Crystal  Space group  System  Theory  Remark  V/N [Å^3/atom]  measured
HgZn3Se2Te2  P3m1  -1.5% uniaxial strain along [11-20]  N12  -  26.9  -
In2GaAlSb4  I-4, no. 82  -  rev-vdW-DF2  -  33.2  -
YAlO3  Imma  -  r²SCAN+D3(BJ)-ATM  -  10.1  YAlO3 (P63/mmc): volume = 12.34 Å³/atom (diffraction)
Ba2Zn  I4/mmm, no. 139  -  PET-OMAD-S (machine-learned potential)  -  40.2  -
Ti2GaSb3  P-4m2  -  DFT (PBEsol)  -  19.7  -
Cs4BaSr3Bi4  I-42m, no. 121  -  hybrid DFT (HSE06)  -  52.0  -
wurtzite magnesium telluride  -  -  DFT (PBEsol)  -  33.4  volume = 32.42 Å³/atom (diffraction)
cubic barium metastannate  Pm-3m, no. 221  -  hybrid DFT (HSE06)  -  14.0  volume = 13.87 Å³/atom (diffraction)
Cd2SeTe  P3m1, no. 156  -  MACE-MPA-0 (machine-learned potential)  -  33.6  -
MnCo3  Pm-3m  -  MEAM (force field)  -  11.2  -
Sc3TaO7  C2221, no. 20  -  PBEsol0  -  11.3  -
Na2Al2SeS3  P1, no. 1  -  PET-OMat-S (machine-learned potential)  -  24.1  -
Y2InO  R-3m, no. 166  -  SG4  -  20.1  -
Li3RhO4  Cmmm, no. 65  under biaxial strain of +2% in the (010) plane  hybrid DFT (HSE06)  -  9.0  -
MgAl  Pm-3m, no. 221  -  rSCAN  -  19.0  -
V2MnRu2Ir  I4/mmm, no. 139  -  PET-OMat-S (machine-learned potential)  not the ground state  13.9  -